Compound & Symmetry & Case & Method & Remark & Average volume per atom [A^3/atom] & experimental value \\
\hline
Sr$_{2}$RuMnO$_{6}$ & P4/mcc & - & CHGNet 0.3.0 (machine-learned potential) & - & 12.5 & - \\
PtNi$_{2}$CuCo$_{4}$ & P4mm & - & HSE06 & doubtful: the cell isn't fully relaxed & 12.4 & - \\
KBiHf2O6 & R3 & - & r²SCAN & - & 13.9 & - \\
LaRu$_{2}$FeO$_{6}$ & R3 & under biaxial strain of -2.4% in the (0001) plane & PBEsol & doubtful & 11.2 & - \\
InBiS$_{2}$ & C2/c & - & PBEsol & - & 24.7 & - \\
KSrBi & P4/nmm & - & LDA & - & 42.2 & - \\
InF$_{3}$ & R$\bar{3}$c & under biaxial strain of -1.5% in the (0001) plane & optB88-vdW & - & 14.2 & unstrained InF3 (R-3c): volume 15.19 Å³/atom (diffraction) \\
Sn$_{3}$Be$_{2}$Se$_{3}$Te$_{2}$ & R3m & at a pressure of 4 GPa & r²SCAN & - & 23.4 & - \\
Nb$_{5}$Ir$_{4}$Pd & P4/mmm & - & PBEsol & - & 15.6 & - \\
BiAs$_{3}$Se$_{6}$ & P2$_{1}$/m & under biaxial strain of +1.5% in the (001) plane & PBEsol & - & 25.0 & - \\
cubic RbCdF$_{3}$ & - & - & PET-MAD-S 1.6+D3(BJ) (machine-learned potential) & - & 16.9 & - \\
InGa$_{5}$Al$_{2}$As$_{8}$ & C2 & at a pressure of 3 GPa & PBEsol & - & 22.4 & - \\